Calculated properties

MoPt2 (space group Immm, No. 71) by DFT (r2SCAN) (remark: has imaginary modes; without LO-TO splitting) → highest Γ-point phonon frequency 181 cm-1
Ta2VF12 (space group P-1, No. 2) by r²SCAN+U+rVV10 (remark: without LO-TO splitting) → highest Γ-point phonon frequency 730 cm-1
PbTm2Se4 (space group Pnma, No. 62) by r²SCAN+rVV10 (remark: without LO-TO splitting) → highest Γ-point phonon frequency 214 cm-1
FeAsSe (space group P21/c, No. 14) by DFT (r2SCAN) (remark: without LO-TO splitting) → highest Γ-point phonon frequency 346 cm-1
AlB2-type HfB2 (space group P6/mmm) by DFT (r2SCAN) (remark: without LO-TO splitting) → highest Γ-point phonon frequency 814 cm-1
Cs2Hg3Sn2S8 (space group P-1, No. 2) by r²SCAN+rVV10 (remark: without LO-TO splitting) → highest Γ-point phonon frequency 355 cm-1
WTeSe (space group P-3m1, No. 164) by r²SCAN+rVV10 (remark: without LO-TO splitting) → highest Γ-point phonon frequency 298 cm-1
Ca2ZnAs2 (space group Cmc21, No. 36) by DFT (r2SCAN) (remark: without LO-TO splitting) → highest Γ-point phonon frequency 260 cm-1
BeSe (space group P42/mnm, No. 136) by DFT (r2SCAN) (remark: without LO-TO splitting) → highest Γ-point phonon frequency 566 cm-1; vs experiment: BeSe (F-43m): highest zone-centre phonon = 501 cm⁻¹ (film, Raman scattering)
CaAl2Se4 (space group Cccm, No. 66) by r²SCAN+rVV10 (remark: without LO-TO splitting) → highest Γ-point phonon frequency 439 cm-1
Sr3SbAs (space group P21/c, No. 14) by r²SCAN+rVV10 (remark: without LO-TO splitting) → highest Γ-point phonon frequency 172 cm-1
Y3Sc2Ga3O12 (space group Ia-3d) by DFT (r2SCAN) (remark: without LO-TO splitting) → highest Γ-point phonon frequency 738 cm-1